First-principles data

Q: What does PBE give for ZnS in #156 (-2.4% (0001) biaxial strain)?
A: The out-of-plane strain normal to (0001) is 1.465 %.

Task: estimate the PBEsol result for Pb4C3Ge in #115 (+2% (001) biaxial strain) (remark: doubtful).
Answer: strain-induced change in total energy 4.954 meV/atom

Q: What does SevenNet-l3i5 (machine-learned potential) give for EuPd2PAs in P4mm?
A: The lowest q = 0 optical phonon frequency ν_opt (minus sign if imaginary) is 76.84 cm^-1.

Q: What does PBE+U give for LiYCr3O8 in #156?
A: The largest local spin magnetic moment μ_spin is 2.220 μ_B.

Task: estimate the PET-OMat-S (machine-learned potential) result for Ta2N3 in #164.
Answer: V/N 10.5 Å³/atom

As measured, GdPdSn (Pnma) has a = 7.254, b = 4.608, c = 7.925 Å (diffraction, on the paper's own axes).
Task: estimate the PBE+U result for GdPdSn in #62.
Answer: lattice constant a 7.344 angstrom, cell parameter along the b axis 4.665 angstrom and unit-cell parameter c 8.025 angstrom

Task: estimate the rVV10 result for Ge5C7 in P3m1 (at 2 GPa).
Answer: density of states within about 0.4 eV of the Fermi energy 0.147 states/eV per atom

Task: estimate the PET-OMAD-S (machine-learned potential) result for Y2Sc2InN5 in #139 (-2.4% (001) biaxial strain).
Answer: strain-induced change in total energy 17.76 meV/atom and mean in-plane normal stress in the tension-positive convention -9.979 GPa

Q: What does PBE give for VSeO4 in #14 (antiferromagnetic order between adjacent (010) planes)?
A: The largest local spin magnetic moment μ_spin is 1.121 μ_B.

Task: estimate the r2SCAN result for Sn2BiTaO6 in #38 (remark: doubtful).
Answer: hole effective mass (harmonic mean over directions) 0.768 m₀

Task: estimate the PBE result for C3Si3N8 in #174 (remark: doubtful: it includes the strain energy of another functional's geometry).
Answer: heat of formation -0.10 eV per atom

Task: estimate the PET-OMAD-S (machine-learned potential) result for NaZnSb in #129 (remark: without LO-TO splitting).
Answer: highest optical phonon frequency at Γ 186 cm^-1

Task: estimate the PBEsol result for GaAl2Sb3 in #156 (+2.4% (10-10) biaxial strain).
Answer: unit-cell parameter c 10.90 angstrom, theoretical density 4.507 g/cm3, average nearest-neighbor distance ⟨d_NN⟩ 2.672 angstrom, min. Sb–1NN distance 2.666 angstrom, maximum first-shell bond length around antimony 2.717 angstrom and out-of-plane strain normal to (10-10) -1.534 %

Task: estimate the PET-OMAD-S (machine-learned potential) result for GeSi2C3 in #156 (remark: doubtful: it includes the strain energy of another functional's geometry).
Answer: heat of formation 0.47 eV per atom

As measured, LaP (Fm-3m) has a bulk modulus of 67 GPa.
Q: What does LDA give for rock-salt LaP in Fm-3m?
A: The bulk modulus B is 83 GPa.

Task: estimate the optB88-vdW result for ZrMoN2 in P-3m1 (P-3m1 order with 25% unlike pairs).
Answer: density of states within about 0.4 eV of the Fermi energy 0.363 states/eV per atom